First-principles data

r2SCAN meta-GGA gives hexagonal BN an effective mass of electrons of 0.54 m0.
PBEsol+D3(BJ) gives zinc-blende AlN (-0.75% uniaxial strain along [111]) an E_strained − E_unstrained of 0.760 meV/atom and a uniaxial tensile stress (negative in compression) of -3.127 GPa.
PBE+D3(BJ) predicts that trigonal TaMo2TiS8 (P3m1, no. 156) has a volume of 17.9 Å³ per atom.
GGA-PBE predicts that trigonal CeSrO3 (P3m1, no. 156) (-3% biaxial strain in the (0001) plane) has an ε_⊥ (normal to the (0001) plane) of 3.097 %.
MACE-MPA-0 (machine-learned potential) gives SrMgO2 (P4/mmm) a volume of 14.4 Å³ per atom.
r2SCAN meta-GGA predicts that MgLaAlO4 (I4mm) has a calculated minimum direct band gap of 3.475 eV.
PET-OMat-S (machine-learned potential) gives monoclinic Bi3Sb (Pm, no. 6) (remark: without LO-TO splitting) a highest phonon wavenumber at q = 0 (without LO–TO splitting) of 129 cm^-1.
SevenNet-l3i5 (machine-learned potential) gives monoclinic Cu5AgI6 (Pm, no. 6) a volume of 29.1 Å³ per atom.
GGA-PBE predicts that α-AgSbS2 (C2/c, no. 15) (-1.5% uniaxial strain along [001]) has a volume of 24.6 Å³ per atom. In experiments on unstrained AgSbS2 (C2/c), the volume is 23.17 Å³/atom (diffraction).
r2SCAN meta-GGA predicts that a two-dimensional (2D) nanosheet of TiSSe (+2.4% uniaxial strain in its plane, at right angles to a shortest lattice vector, other dimensions held) has an E_strained − E_unstrained of 4.280 meV/atom and a uniaxial stress as force per unit width (positive for tension) of 1.765 N/m.
PET-OMAD-S (machine-learned potential) predicts that orthorhombic Na2KCl3 (Immm, no. 71) (+1% uniaxial strain along [100]) has an E_strained − E_unstrained of 0.219 meV/atom and a uniaxial tensile stress (negative in compression) of 0.281 GPa.
GGA-PBE gives Zr2SeTe3 (P3m1) an average DOS within approximately ±0.2 eV of the Fermi level of 0.298 states/eV per atom.